Computed values

## Fr2ZrAs2 (Cmc21)
r2SCAN+rVV10 results
formation energy: -0.68 eV/atom

## Cs2TlI3 (cesium thallium iodide) (#36)
DFT (PBE) results
net magnetic moment: 0.00 μB/atom

## LaF3 (P63/mmc), no spin
r2SCAN meta-GGA results
formation energy: -4.49 eV/atom
observed: LaF3 (P-3c1): formation enthalpy = -405 kcal/mol (298 K)

## CsCdBr3 (Pnma)
a learned potential, harmonic, on a structure that the potential relaxed and DFT didn't results
lowest optical phonon at Γ (negative if imaginary) by a learned potential: 23 cm⁻¹
highest phonon at Γ without the LO shift by a learned potential: 184 cm⁻¹
lowest phonon among the waves that double the cell (negative if imaginary) by a learned potential: 14 cm⁻¹
most imaginary phonon (negative, or 0 if there is none) by a learned potential: 0 cm⁻¹
top of the phonon spectrum by a learned potential: 189 cm⁻¹
mean phonon frequency by a learned potential: 89 cm⁻¹

## CaF2 (calcium fluoride) (#129)
DFT (PBE) results
net magnetic moment: 0.00 μB/atom

## Ge2W5As2Te10 (#156)
HSE06 hybrid DFT results
theoretical band gap: 1.12 eV

## RaBaF4 (radium barium fluoride) (#166)
r2SCAN meta-GGA results
formation energy: -4.13 eV/atom

## TlCrCl3 (thallium chromium chloride) (#9)
r2SCAN+U results
largest altermagnetic splitting: 0.20 eV
mean altermagnetic splitting: 0.064 eV
lead of the best altermagnetic order over the best other: 12.9 meV per magnetic atom

## MnCoSi (P4/nmm)
r2SCAN meta-GGA results
density: 6.18 g/cm³
cohesive energy: 4.58 eV/atom
states at Fermi level: 0.238 per eV per atom

## zircon-type NdVO4
r2SCANh results
remark: 4f levels left out
theoretical band gap: 4.29 eV
observed: optical gap = 3.72 eV (at room temperature, by reflectance and optical absorption, on a single crystal)

## Cr2H(NH2)5 (#1)
r2SCAN meta-GGA results
formation energy: -0.41 eV/atom

## KCuTe2 (potassium copper telluride) (#66)
r2SCAN meta-GGA results
density: 5.07 g/cm³
energy above competing phases: 52 meV/atom
cohesive energy: 2.86 eV/atom